{"formula": "InGaO3", "sg": "R3c", "case": "(10-10)-plane biaxial strain: +2%", "lab value": "unstrained InGaO3 (β-Ga2O3 type, C2/m): band gap 3.3 eV (approximate)", "xc": "PBE+D4", "calculated band-gap energy [eV]": 1.52}
{"formula": "SnGeSi2O8", "sg": "Pm", "case": "(010) biaxial strain, ε_∥ = +2%, ε_⊥ = 0", "xc": "GGA-PBE", "average nearest-neighbor distance ⟨d_NN⟩ [angstrom]": 1.883, "shortest O–neighbor distance in the first coordination shell [angstrom]": 1.836, "longest center-to-vertex distance in the O coordination polyhedron [angstrom]": 2.176}
{"formula": "SnZrSSe3", "sg": "Pm", "case": "lattice parameters set to SnPtSSe3 values", "xc": "rev-vdW-DF2", "average DOS within approximately ±0.2 eV of the Fermi level [states/eV per atom]": 0.183}
{"formula": "TaSi4C5", "sg": "Cm", "xc": "TPSS", "calculated band-gap energy [eV]": 0.00}
{"formula": "Cu2InAl3", "sg": "Fmm2", "xc": "GGA-PBEsol", "mean atomic volume [Å^3/atom]": 15.7}
{"formula": "tetragonal BiOCl", "sg": "P4/nmm", "case": "external pressure of 6 GPa", "xc": "PBE+D3(BJ)", "change in cell volume [%]": -7.549}
{"formula": "Ta4NbTiC4", "sg": "C2/m", "xc": "GGA-PBE", "average DOS within approximately ±0.2 eV of the Fermi level [states/eV per atom]": 0.277}
{"formula": "2H-SiGe", "case": "(10-10)-plane biaxial strain: +2.4%", "xc": "PET-OMat-S (machine-learned potential)", "mean atomic volume [Å^3/atom]": 22.8}
{"formula": "In2GaAl2P5", "sg": "R3m", "xc": "GFN1-xTB (tight binding)", "remark": "without LO-TO splitting", "highest-frequency Γ mode without LO–TO splitting [1/cm]": 404}
{"formula": "Co2AgPd", "sg": "P2/m", "xc": "GGA-PBEsol", "unit-cell parameter a [angstrom]": 4.576, "b-axis length [angstrom]": 2.656, "unit-cell parameter c [angstrom]": 4.605, "mass density [g/cm3]": 10.45, "average nearest-neighbor distance ⟨d_NN⟩ [angstrom]": 2.646, "β (conventional cell) [°]": 109.5}
{"formula": "Mg2SnGeO6", "sg": "R3", "xc": "GGA-PBE", "CBM effective mass [m_e]": 0.30}
{"formula": "Sr2HfRuO6", "sg": "P4/mbm", "xc": "SevenNet-0 (machine-learned potential)", "highest zone-center phonon frequency of the computed cell [1/cm]": 781.1, "E − E(I4/m ordering) [meV/atom]": -5.096}
{"formula": "FeAsI", "sg": "Pmn21", "xc": "PBEsol+U", "frequency of the lowest Γ-point optical mode (negative values denote imaginary frequencies) [1/cm]": 113.1}
{"formula": "Pt5Ga3", "sg": "Cmmm", "case": "external pressure of 15 GPa", "xc": "GGA-PBE", "average DOS within approximately ±0.2 eV of the Fermi level [states/eV per atom]": 0.329}
{"formula": "PbSc2ZrO6", "sg": "R32", "xc": "SevenNet-l3i5+D3(BJ) (machine-learned potential)", "frequency of the lowest Γ-point optical mode (negative values denote imaginary frequencies) [1/cm]": -229.8}
{"formula": "β-Y2Si2O7", "sg": "C2/m", "case": "(100)-plane biaxial strain: +0.8%", "lab value": "unstrained Y2Si2O7 (C2/m): volume 12.91 Å³/atom (100 K, diffraction)", "xc": "MACE-MPA-0+D3(BJ) (machine-learned potential)", "mean atomic volume [Å^3/atom]": 13.3}
{"formula": "Cs3LaI3Br3", "sg": "R3m", "case": "external pressure of 1 GPa", "xc": "GGA-PBEsol", "unit-cell parameter a [angstrom]": 9.164, "unit-cell parameter c [angstrom]": 19.91, "mass density [g/cm3]": 3.985, "average nearest-neighbor distance ⟨d_NN⟩ [angstrom]": 3.155, "⟨d⟩ from the La site to its 6 NNs [angstrom]": 2.976}
{"formula": "Al3GaSb2As2", "sg": "Fmm2", "case": "(001)-plane biaxial strain: -0.8%", "xc": "GGA-PBE", "harmonic mean of the directional hole effective masses [m_e]": 0.132, "elastic strain energy [meV/atom]": 1.011, "direction-averaged in-plane stress σ_ip (positive for tension) [GPa]": -0.739}
{"formula": "MnCoPt3Ni3", "sg": "P-4m2", "case": "(001)-plane biaxial strain: -1.5%", "xc": "LDA", "mean atomic volume [Å^3/atom]": 11.9}
{"formula": "Si2CGe", "sg": "R3m", "case": "+1% strain along [0001], no Poisson relaxation", "xc": "GGA-PBE", "average nearest-neighbor distance ⟨d_NN⟩ [angstrom]": 2.057, "shortest Si–neighbor distance in the first coordination shell [angstrom]": 1.927, "longest center-to-vertex distance in the Si coordination polyhedron [angstrom]": 2.070}
{"formula": "CdPbO2", "sg": "P4mm", "xc": "r2SCAN+rVV10", "CBM effective mass [m_e]": 0.60}
{"formula": "HfSe2O6", "sg": "P21/c", "xc": "SevenNet-l3i5 (machine-learned potential)", "formation energy [eV atom⁻¹]": -1.72}
{"formula": "SnSe", "case": "freestanding sheet", "xc": "GGA-PBEsol", "ionization energy [eV]": 4.42}
{"formula": "cubic LaCoO3", "sg": "Pm-3m", "xc": "r²SCAN", "remark": "doubtful", "maximum local spin moment [Bohr magnetons]": 1.548}
{"formula": "Hf3S3Te2Se", "sg": "P31m", "case": "uniaxial strain ∥ [11-20]: -1%", "xc": "rev-vdW-DF2", "calculated band-gap energy [eV]": 0.00}
{"formula": "CaHgBi", "sg": "F-43m", "xc": "PBE+D3", "formation energy [eV atom⁻¹]": -0.41}
{"formula": "MgZnAl4O8", "sg": "F-43m", "xc": "GGA-PBEsol", "mean atomic volume [Å^3/atom]": 9.5}
{"formula": "LaPd2Al3", "sg": "P6/mmm", "lab value": "a = 5.508, c = 4.227 Å (diffraction)", "xc": "GGA-PBEsol", "unit-cell parameter a [angstrom]": 5.464, "unit-cell parameter c [angstrom]": 4.226, "mass density [g/cm3]": 6.577, "average nearest-neighbor distance ⟨d_NN⟩ [angstrom]": 2.723}
{"formula": "Mg2SnGeN4", "sg": "Pc", "case": "+2% biaxial strain in the (001) plane, other dimensions held", "xc": "HSE06@PBE", "calculated minimum direct energy gap [eV]": 2.777}
{"formula": "Ru3Ni", "sg": "P-6m2", "case": "+1% biaxial strain in the (0001) plane", "xc": "GGA-PBE", "frequency of the lowest Γ-point optical mode (negative values denote imaginary frequencies) [1/cm]": 124.8}
{"formula": "KTlH4N2", "sg": "Pm", "xc": "AM05", "calculated band-gap energy [eV]": 0.83}
{"formula": "Ge3Sb4", "sg": "P63/m", "xc": "GGA-PBE", "C11 [GPa]": 33.52, "C12 [GPa]": 17.92, "C13 [GPa]": 22.25, "C33 [GPa]": 51.74, "C44 [GPa]": 0.17}